Crystal	Space group	Case	Functional	Remark	Result	experiment
ClOSr	C2/m, No. 12	-	HSE06+D3	-	wavenumber of the lowest-lying optical phonon at the Brillouin zone centre (negative if imaginary) 86.75 1/cm	-
AuIr₃Sr₂	R3̄m, No. 166	-	PET-OMat-S (machine-learned potential)	-	wavenumber of the lowest-lying optical phonon at the Brillouin zone centre (negative if imaginary) 34.77 1/cm	-
ZnWO4	P2/c	-1% uniaxial strain along [010]	r²SCAN	-	wavenumber of the lowest-lying optical phonon at the Brillouin zone centre (negative if imaginary) 88.55 1/cm	-
LaLiO₂	R3̄m, No. 166	-	r²SCAN	-	wavenumber of the lowest-lying optical phonon at the Brillouin zone centre (negative if imaginary) 166.1 1/cm; relative permittivity ε_r (electronic contribution, averaged over directions) 3.322; direction-averaged n(0) 1.823; Δn (n_e − n_o) -0.258	-
smithsonite (zinc carbonate)	R3̄c, No. 167	ε_biax = -3% in the (112̄0) plane	r²SCAN	-	wavenumber of the lowest-lying optical phonon at the Brillouin zone centre (negative if imaginary) 142.1 1/cm; orientation-averaged phonon thermal conductivity at 300 K 6.740 W/m-K; in-plane (⊥ c) lattice thermal conductivity at 300 K 6.705 W/m-K; κ_L along the c axis at 300 K 6.811 W/m-K; direction-averaged lattice contribution to the thermal conductivity at 300 K with every element isotopically pure 6.866 W/m-K	unstrained ZnCO3 (R-3c): thermal conductivity = 3.43 W/(m K) (polycrystal, 97% dense, 308 K, steady state); unstrained ZnCO3 (smithsonite, R-3c): thermal conductivity = 2.56 W/(m K) (298 K)
CdLi₄N₂	R3̄m, No. 166	-	PBEsol	-	wavenumber of the lowest-lying optical phonon at the Brillouin zone centre (negative if imaginary) 154.3 1/cm; relative permittivity ε_r (electronic contribution, averaged over directions) 6.847; orientation-averaged phonon thermal conductivity at 300 K 5.843 W/m-K; in-plane (⊥ c) lattice thermal conductivity at 300 K 4.728 W/m-K; κ_L along the c axis at 300 K 8.073 W/m-K; direction-averaged lattice contribution to the thermal conductivity at 300 K with every element isotopically pure 5.979 W/m-K	-
ordered LaIn₀.₅Ga₀.₅	P4/mmm, No. 123	-	PET-MAD-S 1.6 (machine-learned potential)	-	wavenumber of the lowest-lying optical phonon at the Brillouin zone centre (negative if imaginary) 61.74 1/cm	-
RuTa₂W₂	I4/mmm, No. 139	-	HSE06	-	wavenumber of the lowest-lying optical phonon at the Brillouin zone centre (negative if imaginary) 107.4 1/cm	-
cadmium titanate	R3c, No. 161	-	r2SCAN+D3(BJ)	-	wavenumber of the lowest-lying optical phonon at the Brillouin zone centre (negative if imaginary) 98.16 1/cm; relative permittivity ε_r (electronic contribution, averaged over directions) 5.746; direction-averaged n(0) 2.397; Δn (n_e − n_o) -0.148	-
NbSe₄Ti	P2/m, No. 10	+2% biaxial strain in (001), no Poisson relaxation	GFN1-xTB (tight binding)	doubtful: it relaxed to a cell whose proportions differ from the given one's by over 8%	wavenumber of the lowest-lying optical phonon at the Brillouin zone centre (negative if imaginary) 46.26 1/cm	-
CoF₆Sn	R3̄, No. 148	-	PBEsol	-	wavenumber of the lowest-lying optical phonon at the Brillouin zone centre (negative if imaginary) 111.0 1/cm	-
BaCu₂GeS₄	P3₁21, No. 152	at p = 3 GPa	r2SCAN+D3(BJ)-ATM	-	wavenumber of the lowest-lying optical phonon at the Brillouin zone centre (negative if imaginary) 49.09 1/cm; relative permittivity ε_r (electronic contribution, averaged over directions) 7.065; direction-averaged n(0) 2.658	-
In₂NZn₆	Fm3̄m, No. 225	-	HSE06	-	wavenumber of the lowest-lying optical phonon at the Brillouin zone centre (negative if imaginary) 52.07 1/cm	-
Ga₂InMn₂	Cmmm, No. 65	-	r²SCAN	not the ground state; doubtful	wavenumber of the lowest-lying optical phonon at the Brillouin zone centre (negative if imaginary) 64.77 1/cm	-
WRh3	I4/mmm	at 5 GPa	MACE-MPA-0 (machine-learned potential)	-	wavenumber of the lowest-lying optical phonon at the Brillouin zone centre (negative if imaginary) 102.8 1/cm	-
BiCl₆Li₂Na	R3, No. 146	at the lattice parameters of NaLi₂BiBr₆	PBEsol	-	wavenumber of the lowest-lying optical phonon at the Brillouin zone centre (negative if imaginary) 31.36 1/cm	-
Cl₆Pb₂V	C2/m, No. 12	-	r2SCAN+rVV10	-	wavenumber of the lowest-lying optical phonon at the Brillouin zone centre (negative if imaginary) 39.06 1/cm	-
8H-zinc sulfide	-	at p = 6 GPa	r²SCAN	-	wavenumber of the lowest-lying optical phonon at the Brillouin zone centre (negative if imaginary) 32.63 1/cm; orientation-averaged phonon thermal conductivity at 300 K 30.23 W/m-K; in-plane (⊥ c) lattice thermal conductivity at 300 K 31.96 W/m-K; κ_L along the c axis at 300 K 26.77 W/m-K; direction-averaged lattice contribution to the thermal conductivity at 300 K with every element isotopically pure 35.02 W/m-K	ZnS (phase not stated) at ambient pressure: thermal conductivity = 0.27 W/(cm K) (300 K, pulse method); ZnS (wurtzite, P63mc) at ambient pressure: thermal conductivity = 27 W/(m K) (in the basal plane); ZnS (zincblende, F-43m) at ambient pressure: thermal conductivity = 0.264 W/(cm K) (273 K)
Z-phase CrNTa	-	ε_biax = -0.75% in the (001) plane	HSE06	-	wavenumber of the lowest-lying optical phonon at the Brillouin zone centre (negative if imaginary) 115.0 1/cm	-
CdGa₄O₁₀Pb₃	P1, No. 1	-	SevenNet-0 (machine-learned potential)	-	wavenumber of the lowest-lying optical phonon at the Brillouin zone centre (negative if imaginary) 20.16 1/cm	-
Al₃CuNiPt	P4mm, No. 99	-	vdW-DF2	-	wavenumber of the lowest-lying optical phonon at the Brillouin zone centre (negative if imaginary) 63.52 1/cm	-
CrCu₅	Cmmm, No. 65	at the lattice parameters of CrRh₅	PBEsol	-	wavenumber of the lowest-lying optical phonon at the Brillouin zone centre (negative if imaginary) 124.4 1/cm	-
As₃ScSe₆	R3m, No. 160	-	HSE06+D3(BJ)	-	wavenumber of the lowest-lying optical phonon at the Brillouin zone centre (negative if imaginary) 17.68 1/cm	-
Ta₄W	R3̄m, No. 166	uniaxially strained by -3% along [112̄0]	HSE06	-	wavenumber of the lowest-lying optical phonon at the Brillouin zone centre (negative if imaginary) 127.1 1/cm	-
B2 InPd	-	uniaxially strained by +0.8% along [110]	LDA	-	wavenumber of the lowest-lying optical phonon at the Brillouin zone centre (negative if imaginary) 145.4 1/cm	-
AgCd2InS4	I-42m	-4.5% biaxial strain in the (001) plane, other dimensions held	PET-OMat-S (machine-learned potential)	-	wavenumber of the lowest-lying optical phonon at the Brillouin zone centre (negative if imaginary) 17.80 1/cm	-
Ge₂SiTi₃W₃	P6̄2m, No. 189	-	MACE-MPA-0 (machine-learned potential)	-	wavenumber of the lowest-lying optical phonon at the Brillouin zone centre (negative if imaginary) 108.3 1/cm	-
AuInNiSn	P3m1, No. 156	-	PBEsol	-	wavenumber of the lowest-lying optical phonon at the Brillouin zone centre (negative if imaginary) 101.6 1/cm; e-ph resistivity at 300 K (I ∥ ab) 6.516 uOhm cm; phonon-induced electrical resistivity in the c direction at 300 K 17.99 uOhm cm; λ_ep 0.376; electron mean free path at 300 K 11.93 nm	-
Au₂KPSe₄	I222, No. 23	at p = 1.5 GPa	SOGGA	-	wavenumber of the lowest-lying optical phonon at the Brillouin zone centre (negative if imaginary) -28.27 1/cm	-
CrMo₂O₆V	R3, No. 146	at p = 4 GPa	PBEsol	-	wavenumber of the lowest-lying optical phonon at the Brillouin zone centre (negative if imaginary) 225.1 1/cm	-
K2NiF4-type dicalcium silicate	I4/mmm, No. 139	ε_biax = +1% in the (100) plane	BEEF-vdW	-	wavenumber of the lowest-lying optical phonon at the Brillouin zone centre (negative if imaginary) 182.9 1/cm	-
ZrNiCuZn	F-43m	-	PBEsol	-	wavenumber of the lowest-lying optical phonon at the Brillouin zone centre (negative if imaginary) 114.9 1/cm	-